Computed values

1. BiCuZn in F-43m, cubic: DFT-HSE06 bulk modulus 69 GPa
2. Cu2Te in C2/m, monoclinic, neutral Te vacancy, 24-atom cell, Te-rich: PET-MAD-S 1.6 (machine-learned potential) (remark: doubtful: it includes the strain energy of another functional's geometry) defect formation energy 1.8 eV
3. TaNbWMo in Cmm2, Mn substituting for Ta, 1 in 9: DFT-PBEsol density of states within about 0.4 eV of the Fermi level 0.637 states/eV per atom
4. Mn3Ir3Co3Pb2Si in Imm2: DFT-PBEsol density 13.43 g/cm³, mean distance to the nearest neighbour 2.519 Å, lattice constant a 4.229 Å, lattice constant b 12.76 Å, lattice constant c 6.240 Å, mean distance from Pb to its 8 nearest neighbours 2.720 Å
5. Cd4Hg2Se5Te in Cm, monoclinic: DFT-HSE06 density 6.299 g/cm³, mean distance to the nearest neighbour 2.681 Å, lattice constant a 16.27 Å, lattice constant b 4.407 Å, lattice constant c 10.48 Å, β of the conventional cell 105.5 °
6. AlMg14Zr in Amm2, orthorhombic, Pb dopant on a Mg site (site 5 of 7), 1 in 28: DFT (LDA) density of states within about 0.4 eV of the Fermi level 0.486 states/eV per atom
7. CrI3 in P-31m, trigonal: rVV10 largest spin moment on one atom 3.015 μB [experimental value: CrI3 (R-3): ordered moment = 3 μB (for Cr, 4 K, neutron powder diffraction)]
8. WMoC in P-3m1, (10-10) surface, 10.5 Å film: v2-sregTM density of states within about 0.2 eV of the Fermi level 0.634 states/eV per atom
9. MoNbSe6W in Cm, monoclinic, sheet, 2 layers: r²SCAN+D3(BJ) cleavage energy 0.5 J/m²
10. RhV8 in I4/mmm, tetragonal, neutral vanadium vacancy (next to 2 Rh and 6 V), 27-atom cell, Rh-rich: rev-vdW-DF2 (remark: doubtful: it includes the strain energy of another functional's geometry) defect formation energy 2.7 eV
11. Hf2CrSi2 in P4/mbm: DFT-PBEsol volume 16 Å³ per atom
12. Ti5In2 in C2/m, Cd substituting for In, 1 in 8: DFT-r2SCAN lattice constant a 9.796 Å, lattice constant b 3.918 Å, lattice constant c 6.657 Å, mean distance from the doped site to its 12 nearest neighbours 2.964 Å, change in volume per atom -0.231 %
13. HfNb2Ta2(0001) slab in R-3m, rhombohedral, 9.5 Å film: DFT-HSE06 (remark: doubtful: it includes the strain energy of another functional's geometry) surface energy 2.8 J/m²
14. Pd3S in Cmcm, orthorhombic, Bi dopant on a Pd site (9-fold site), 1 in 24: DFT-HSE06 density of states within about 0.4 eV of the Fermi level 0.344 states/eV per atom
15. CoFe in P-6m2, Ru substituting for Fe, 1 in 18: DFT-r2SCAN (remark: doubtful) net spin moment of the cell 79.66 μB
16. Mo8Ta2W(100) slab in C2/m, monoclinic, 15.5 Å film: rMS-RPBEl density of states within about 0.2 eV of the Fermi level 0.686 states/eV per atom
17. Mg2O7V2(110) slab in C2/m, monoclinic, 10.1 Å film: HISS (remark: doubtful: it includes the strain energy of another functional's geometry) surface energy 0.6 J/m²
18. ordered Mg0.2Cd0.4Hg0.4Te in R3m, rhombohedral: DFT-r2SCAN volume 35 Å³ per atom
19. GeSSe3Zr in Cmc2_1, orthorhombic, sheet, 2 layers: HSE06+D3 electron affinity 3.9 eV
20. BiIn2Se4 in Imma, orthorhombic, Ge dopant on an In site (6-fold site), 1 in 8: DFT-HSE06 substitution energy 0.6 eV
21. Cu3Ta in P4/mmm, tetragonal, Ni dopant on a Cu site (13-fold site), 1 in 24: DFT-r2SCAN lattice constant a 2.834 Å, lattice constant c 6.512 Å, mean distance from the doped site to its 13 nearest neighbours 2.674 Å, change in volume per atom -0.328 %
22. Fe2IrZr3(110) slab in P4/mmm, tetragonal, 4.5 Å film: DFT (LDA) density of states within about 0.2 eV of the Fermi level 1.297 states/eV per atom, spin polarisation near the Fermi level -43.61 %, largest spin moment on one atom 1.633 μB
23. La4O4PbSn3 in I4mm, tetragonal: DFT-PBEsol (remark: doubtful) density of states within about 0.4 eV of the Fermi level 0.268 states/eV per atom
24. NiSTe, neutral Ni vacancy in a sheet, 36-atom cell, from the pure elements: DFT-PBEsol defect formation energy 1.2 eV
25. CuGe2P3(010) slab in Imm2, orthorhombic, 11.3 Å film: rev-vdW-DF2 (remark: doubtful: it includes the strain energy of another functional's geometry) surface energy 0.9 J/m²
26. AlPSZn(11-20) slab in R3m, rhombohedral, 17.2 Å film: DFT-r2SCAN ionization potential 6.0 eV
27. VWGe4 in P4/mmm: DFT-HSE06 density of states within about 0.2 eV of the Fermi level 0.285 states/eV per atom
28. Ag2W5 in C2/m, monoclinic: PET-OMAD-S (machine-learned potential) (remark: without LO-TO splitting) top optical phonon 209 cm⁻¹
29. CoC14N2H18O5 in Pm, monoclinic: r²SCAN+rVV10 largest spin moment on one atom 2.592 μB
30. BiCuO3, (001) film, about 13 Å thick (on the ordered crystal's own axes), with As for the outermost Bi: DFT-PBEsol mean distance to the nearest neighbour 1.873 Å, height between the outermost atoms 11.10 Å, distance from a replaced site to the nearest atom of the rest of the film 1.810 Å
31. Al4As4CdS in R3m, rhombohedral, Zn dopant on an Al site (site 3 of 4), 1 in 16: DFT-HSE06 (remark: doubtful) net spin moment of the cell 0.000 μB, largest spin moment on one atom 0.000 μB
32. Al2Co8MoNb in P3m1, trigonal, neutral Co vacancy (site 1 of 4), 36-atom cell, from the pure elements: DFT-r2SCAN defect formation energy 0.9 eV